r²SCAN run on CoAl6, thin film exposing the (001) face, around 13 angstroms thick, outermost aluminum swapped out for titanium finished: work function = 3.4 eV
PBEsol run on CuCdAsBr, V_Cu× in a sheet, simulation box of 36 atoms (remark: doubtful) finished: work function = 5.2 eV
WC run on ordered Sn0.5Si0.5O2, thin film exposing the (100) face, slab thickness of about 9 Å, indexed in the ordered cell, O atoms nearest the surface replaced with S finished: work function = 6.0 eV
PBEsol run on hexagonal Pb2CGe(10-10) in P6_3mc, 10.7-Å-thick slab finished: work function = 4.3 eV
vdW-DF-C09 run on orthorhombic PtPdGeSi(110) in Pmc2_1, 9.3-Å-thick slab finished: work function = 4.8 eV
WC run on NbP in I41md, (110) surface, 5.9 Å film finished: work function = 3.9 eV
PBEsol run on tetragonal NiCuAl2(110) in P4/mmm, 4.1-Å-thick slab finished: work function = 4.8 eV
LDA run on TiNbRu2 in Fm-3m, (110) surface, 8.7 Å film finished: work function = 4.4 eV
PBEsol run on hexagonal hafnium(III) nitride(10-10) in P6_3/mmc, 10.8-Å-thick slab finished: work function = 3.9 eV [experiment: HfN (Fm-3m): work function 3.7 eV]
LDA run on Pt2GeSi, (100) film, about 8 Å thick ({110} on the underlying tetragonal axes) finished: work function = 5.1 eV
PBEsol run on orthorhombic CoAgCu3(010) in Imm2, 5.4-Å-thick slab finished: work function = 4.6 eV
PBE run on orthorhombic ZrTa2C3(010) in Pmmn, 4.6-Å-thick slab finished: work function = 3.1 eV
r2SCAN+rVV10 run on tetragonal LiSc(110) in P4/mmm, 12.5-Å-thick slab finished: work function = 3.2 eV
revPBE+SOC run on tetragonal Al3Sn(100) in I4/mmm, 6.4-Å-thick slab finished: work function = 4.1 eV
PBE run on orthorhombic PtNiSi2(010) in Pmc2_1, 5.9-Å-thick slab finished: work function = 4.7 eV
PBE run on hexagonal AgRu(11-20) in P-6m2, 8.1-Å-thick slab finished: work function = 4.3 eV
optB88-vdW run on cubic Al2Ru(110) in Fm-3m, 8.2-Å-thick slab finished: work function = 4.7 eV
PBE run on corundum-type Ti2O3 in R-3c, (0001) surface, 4.6 Å film finished: work function = 3.3 eV [experiment: Ti2O3 (R-3c): work function 3.9 eV (single crystal, (10-12) face, UHV cleaved)]
PBE run on orthorhombic NbPt2(001) in Immm, 8.5-Å-thick slab finished: work function = 5.2 eV
PBE+D3(BJ) run on Hf2VSe6 in C2/m, sheet, 1 layer finished: work function = 5.4 eV
r²SCAN run on tetragonal hafnium silicon selenide(100) in P4/nmm, 9.0-Å-thick slab finished: work function = 4.7 eV
PBE run on trigonal FePtNi(11-20) in P3m1, 4.0-Å-thick slab finished: work function = 4.7 eV
PBEsol run on VGeO4 in Cmmm, (010) surface, 6.4 Å film finished: work function = 5.2 eV
r²SCAN run on hexagonal VNbC2(11-20) in P-6m2, 9.1-Å-thick slab finished: work function = 3.8 eV
AM05 run on monoclinic CoNiSi2(100) in P2_1, 13.2-Å-thick slab finished: work function = 4.8 eV
PBE+D3(BJ) run on monoclinic NbWS4 in Cm, free-standing 2D crystal, layer number N = 1 finished: work function = 5.9 eV
PBE run on tetragonal Fe2Ni(110) in I4/mmm, 3.5-Å-thick slab finished: work function = 4.5 eV
PBEsol run on monoclinic iridium ditelluride(100) in C2/m, 10.0-Å-thick slab finished: work function = 4.8 eV [experiment: IrTe2 (P-3m1): work function 5.3 eV (single crystal, (001) face, 298 K, photoemission secondary-electron edge)]
PBEsol run on Sn3H, free-standing 2D crystal, outermost H replaced by Br finished: work function = 5.5 eV
PBE run on tetragonal WGeSi(110) in I4mm, 11.6-Å-thick slab finished: work function = 4.3 eV
r²SCAN run on CoCuAl2, (110) film, about 10 Å thick, with Sn for the outermost Al finished: work function = 4.1 eV
PBEsol run on monoclinic HfTi2NbN4(010) in C2/m, 4.6-Å-thick slab finished: work function = 3.5 eV